Simulation summary

We ran PBEsol on RbNa4AuP2 (R-3m) and found that its average electron effective mass is 0.54 m0.
When fergusonite LuNbO4 is calculated with PBEsol+DMFT, the maximum PM-phase persistent d-shell moment is 0.062 μ_B and the largest instantaneous d-shell magnetic moment is 1.373 μ_B.
We ran HSE06 on CaPt5 (P6/mmm) and found that its calculated energy band gap is 0.0 eV.
We ran HISS on MnPt8 (I4/mmm) (under +6.75% shear between [100] and [001]) and found that its calculated energy band gap is 0.0 eV.
We ran MACE-MPA-0 (machine-learned potential) on Nb2TiMo (Cmm2) and found that its G_Hill is 33.41 GPa, its E_VRH is 93.78 GPa, its VRH Poisson's ratio is 0.404, its aggregate compressional wave velocity V_P is 5.109 km/s, its polycrystalline transverse sound velocity is 2.055 km/s and its Debye temperature from elastic wave velocities is 267.9 K. Experimentally, Nb2TiMo (alloy, Im-3m) has a Debye temperature of 322 K (calorimetric, T^3 term of low-temperature heat capacity).
When CuScSiTe4 (I-4) is calculated with r2SCAN, the wavenumber of the lowest-lying optical phonon at the Brillouin zone centre (negative if imaginary) is 42.89 cm-1.
When Ta3NbNi2 (Fmm2) is calculated with r²SCAN+rVV10, the atomic volume is 15 A^3/atom.
When AgHg2InSe4 (I-42m) is calculated with r²SCAN+SOC, the heat of formation is -0.4 eV atom⁻¹.
When Mn4Pd3Pt (P4/mmm) is calculated with PBEsol (remark: not the ground state), the wavenumber of the lowest-lying optical phonon at the Brillouin zone centre (negative if imaginary) is 66.97 cm-1.
We ran r2SCAN on face-centered cubic Pd and found that its single-crystal elastic constant C44 is 62.76 GPa, its VRH Poisson's ratio is 0.396, its aggregate compressional wave velocity V_P is 4.520 km/s, its polycrystalline transverse sound velocity is 1.873 km/s and its Debye temperature from elastic wave velocities is 255.8 K. As measured, it has a C44 of 71.73 GPa (fcc, single crystal, 300 K, adiabatic), a Poisson's ratio of 0.39 (polycrystal, 295 K), a longitudinal speed of sound of 4540 m/s (fcc, 293 K), a transverse speed of sound of 1900 m/s (fcc) and a Debye temperature of 274 K (low-temperature value).
When Ag4TeSe (P4mm) is calculated with HSE06, the density ρ is 6.179 g/cm^3, the average nearest-neighbour interatomic distance is 2.575 angstrom, the lattice constant a is 6.037 angstrom, the cell parameter along the c axis is 4.704 angstrom and the average nearest-neighbor distance at the 4-coordinate Te site is 2.692 angstrom.
We ran r2SCAN on B19 VPt (under uniaxial strain of -0.8% in the [010] direction) and found that its d_max from Pt to its first coordination shell is 2.788 angstrom and its strain averaged over the two transverse directions is 0.173 %.
We ran r2SCAN on LaRhP (I41md) (under uniaxial strain of -0.8% in the [110] direction) and found that its lattice constant a is 4.133 angstrom, its cell parameter along the c axis is 14.40 angstrom, its density ρ is 7.366 g/cm^3, its average nearest-neighbour interatomic distance is 2.634 angstrom, its min. P–1NN distance is 2.389 angstrom and its d_max from P to its first coordination shell is 2.402 angstrom. Measurements on unstrained LaRhP (I41md) find a = 4.185 Å.
We ran HISS on Sr2CuO4 (I4/mmm) (remark: without LO-TO splitting) and found that its highest phonon wavenumber at q = 0 (without LO–TO splitting) is 554 cm-1.
When SrSi2 (P-3m1) is calculated with PET-OMat-S (machine-learned potential) (remark: without LO-TO splitting), the highest phonon wavenumber at q = 0 (without LO–TO splitting) is 412 cm-1.
We ran r2SCAN on Nb4C2SiSn (P-6m2) and found that its basal-plane resistivity due to electron-phonon scattering at 300 K is 28.15 uOhm cm, its c-axis electron-phonon resistivity at 300 K is 89.60 uOhm cm, its electron-phonon interaction constant lambda is 0.591 and its mean free path l_e of conduction electrons at 300 K is 4.853 nm.